Simulation summary

CdZnTe2 in P-4m2; GW (G0W0 from LDA); calculated smallest direct gap 1.537 eV
In2GaN3 in P-3m1; DFT (r2SCAN); calculated smallest direct gap 1.065 eV
AlBP2 in R3m, -1.5% biaxial strain in the (11-20) plane; PBE0@PBE; calculated smallest direct gap 2.909 eV
ZnTe in F-43m, -0.5% biaxial strain in the (111) plane; HSE06@PBE; calculated smallest direct gap 2.224 eV; vs expt.: unstrained ZnTe (cubic, F-43m): band gap = 2.26 eV (300 K)
w-BN in P63mc, shear strain of +1.5% between the [1-100] and [0001] directions; GLLB-SC; calculated smallest direct gap 10.86 eV; vs expt.: BN (hexagonal (layered), P63/mmc): smallest direct gap = 6.42 eV (film, 300 K, photocurrent excitation spectroscopy)
K3Sb in P63/mmc; GW (G0W0 from PBE) (remark: doubtful: differences from other cells or methods may come from unequal k-meshes, smearings or other settings); calculated smallest direct gap 0.831 eV; vs expt.: band gap = 1.1 eV (α)
In3GaAs4 in P-4m2; HSEsol; calculated smallest direct gap 0.441 eV; vs expt.: In3GaAs4 (alloy, F-43m): band gap = 0.57 eV (13 K, photoluminescence)
oldhamite (CaS); DFT-PBEsol; calculated smallest direct gap 3.033 eV; vs expt.: smallest direct gap = 5.34 eV (NaCl structure, 2 K, at X)
MgO in Fm-3m, +1.6% uniaxial strain along [001]; DFT-PBE; calculated smallest direct gap 4.644 eV; vs expt.: unstrained MgO (Fm-3m): band gap = 7.8 eV
MgGeO3 ilmenite; DFT-PBEsol; calculated smallest direct gap 4.069 eV; vs expt.: MgGeO3 (Pbca): optical gap = 5.68 eV (polycrystal, 295 K, diffuse reflectance)
2H-SnS2, (0001) plane strained biaxially by -1.5%, remaining dimensions unchanged; GW (G0W0 from LDA); calculated smallest direct gap 2.657 eV; vs expt.: unstrained SnS2 (P-3m1): smallest direct gap = 2.88 eV (optical measurement)
marcasite-type FeSe2 in Pnnm, at 4 GPa; hybrid DFT (HSE06); calculated smallest direct gap 2.104 eV
rock-salt CsF in Fm-3m, biaxially strained by -1% in the (001) plane; GLLB-SC; calculated smallest direct gap 10.62 eV
macedonite (PbTiO3), biaxially strained by -0.8% in the (001) plane; hybrid DFT (HSE06); calculated smallest direct gap 3.973 eV
GaBPSb in P3m1, under uniaxial strain of -4.5% in the [0001] direction; HSE06@PBE; calculated smallest direct gap 1.131 eV
AlBAs2 in P-4m2, +2% biaxial strain in the (001) plane, other dimensions held; PBEsol+SOC; calculated smallest direct gap 0.518 eV
rutile GeO2; PBE+D3(BJ); calculated smallest direct gap 1.104 eV; vs expt.: band gap = 4.68 eV (rutile, 10 K, optical absorption)
wurtzite SiC, at 6 GPa; GW (G0W0 from PBE); calculated smallest direct gap 5.059 eV; vs expt.: SiC (cubic, F-43m) at ambient pressure: smallest direct gap = 6.0 eV (300 K)
zinc-blende SiGe in F-43m; DFT-PBE; calculated smallest direct gap 1.696 eV
InB3N4 in P-43m; HSE06@PBE; calculated smallest direct gap 4.690 eV
InAlSb2 in P3m1; r²SCAN0; calculated smallest direct gap 2.097 eV
quartz (SiO2) in P3121, (0001) plane strained biaxially by +3%, remaining dimensions unchanged; DFT (r2SCAN); calculated smallest direct gap 6.590 eV; vs expt.: unstrained SiO2 (P42/mnm): optical gap = 8.75 eV (single crystal, 290 K, optical absorption threshold)
AlBNP in P3m1, [11-20] axis strained by +1%, remaining dimensions unchanged; HSE06@PBE; calculated smallest direct gap 2.092 eV
K2AuP in Cmcm; DFT-PBEsol; calculated smallest direct gap 0.827 eV